When unstrained K2NaGaAs2 (Ibam) is measured, the volume is 27.31 Å³/atom (diffraction). With PET-OMat-S (machine-learned potential), we obtain for K2NaGaAs2 (space group Ibam) (-3% biaxial strain in the (001) plane) a volume of 27 Å³ per atom.

With PBE+D3, we obtain for alpha-AlNaO2 (+1% uniaxial strain along [1-100]) a volume of 10 Å³ per atom.

When YbMg2 (P63/mmc) is measured, the volume is 28.33 Å³/atom (diffraction). Calculations on YbMg2 (space group P63/mmc) with MACE-MPA-0 (machine-learned potential) yield a volume of 28 Å³ per atom.

With DFT (PBE), we obtain for zincblende GaSb (space group F-43m) (+2% uniaxial strain along [111]) a volume of 30 Å³ per atom.

Experiment gives TiSrO3 (Pm-3m) a volume of 11.85 Å³/atom (diffraction). Calculations on tausonite (TiSrO3) with SevenNet-0 (machine-learned potential) yield a volume of 12 Å³ per atom.

Calculations on Ni3CoGeSi3 (space group Pm) (+2% biaxial strain in the (001) plane) with GFN1-xTB (tight binding) (remark: doubtful: it relaxed to a cell whose proportions differ from the given one's by over 8%) yield a volume of 13 Å³ per atom.

Calculations on Cu5Ir5YNa (space group Cmm2) with PET-MAD-S 1.6 (machine-learned potential) yield a volume of 16 Å³ per atom.

With vdW-DF-cx, we obtain for SnGeSi4O12 (space group C2) a volume of 13 Å³ per atom.

Calculations on SnCdO3 (space group C2/m) (-2.4% biaxial strain in the (100) plane) with DFT (PBEsol) yield a volume of 13 Å³ per atom.

With DFT-LDA, we obtain for Pt4GeSi (space group P-6m2) (at 6 GPa) a volume of 14 Å³ per atom.

Experimentally, Cs2LiYCl6 (Fm-3m) at ambient pressure has a volume of 28.82 Å³/atom (diffraction). With DFT (PBEsol), we obtain for Cs2LiYCl6 (space group Fm-3m) (at 4 GPa) a volume of 25 Å³ per atom.

With SevenNet-0 (machine-learned potential), we obtain for ZnMg5S6 (space group C2/m) a volume of 18 Å³ per atom.

Calculations on Al5Cu2NiRh2 (space group C2/m) (-1.6% uniaxial strain along [010]) with RPBE yield a volume of 14 Å³ per atom.

Calculations on Cu5F3Cl2 (space group R-3m) (at 3 GPa) with DFT (PBEsol) yield a volume of 12 Å³ per atom.

Calculations on LaAsP2 (space group C2/m) (+3% biaxial strain in the (010) plane) with PET-OMat-S (machine-learned potential) yield a volume of 22 Å³ per atom.

Calculations on HfZrS3Se (space group P3m1) (-1% uniaxial strain along [0001]) with PBE+D3(BJ) yield a volume of 22 Å³ per atom.

Calculations on Au2Zr (space group I4/mmm) with SevenNet-l3i5 (machine-learned potential) yield a volume of 19 Å³ per atom.

Calculations on Sn3SiO8 (space group Immm) (+0.75% biaxial strain in the (001) plane) with DFT (PBE) yield a volume of 12 Å³ per atom.

With PET-OMAD-S (machine-learned potential), we obtain for VTiC2 (space group R-3m) (-2% biaxial strain in the (11-20) plane) a volume of 9 Å³ per atom.

Calculations on Sn2RbKO3 (space group R-3m) (+0.8% biaxial strain in the (0001) plane) with DFT-LDA yield a volume of 21 Å³ per atom.

In experiments on Cs (Im-3m), the volume is 111.66 Å³/atom (78 K, diffraction). Calculations on bcc Cs with DFT (PBE) yield a volume of 117 Å³ per atom.

With PET-OMAD-S (machine-learned potential), we obtain for Cs2TlBiCl6 (space group Fm-3m) a volume of 36 Å³ per atom.

With AM05, we obtain for TiHf5N6 (space group P4/mmm) (-1% uniaxial strain along [100]) a volume of 11 Å³ per atom.

Measurements on unstrained TiBaO3 (Amm2) find a volume of 12.85 Å³/atom (diffraction). Calculations on orthorhombic TiBaO3 (+3% uniaxial strain along [010]) with PET-OMat-S (machine-learned potential) yield a volume of 14 Å³ per atom.

With MACE-MPA-0+D3(BJ) (machine-learned potential), we obtain for Sc2InAl2N5 (space group I4/mmm) (-2% uniaxial strain along [001]) a volume of 10 Å³ per atom.

Calculations on SnZn4SiO8 (space group F-43m) with rigid-ion Morse (force field) yield a volume of 10 Å³ per atom.

As measured, Ge (Fd-3m) has a volume of 22.64 Å³/atom (298 K, diffraction). Calculations on diamond-cubic Ge (space group Fd-3m) with AM05 yield a volume of 23 Å³ per atom.

With MACE-MPA-0 (machine-learned potential), we obtain for Ni2PdFe (space group R3m) (-3% uniaxial strain along [0001]) a volume of 12 Å³ per atom.

Calculations on CuPt-ordered Ga2PAs with MACE-MPA-0 (machine-learned potential) yield a volume of 22 Å³ per atom.

Calculations on Ti2Si3C5 (space group P3m1) (at 4 GPa) with DFT (PBE) yield a volume of 11 Å³ per atom.

Calculations on Al9Hg3FeSi5 (space group P-62m) with DFT (PBE) yield a volume of 18 Å³ per atom.

As measured, Ag (Fm-3m) has a volume of 17.05 Å³/atom (293 K, diffraction). With rSCAN, we obtain for fcc Ag a volume of 17 Å³ per atom.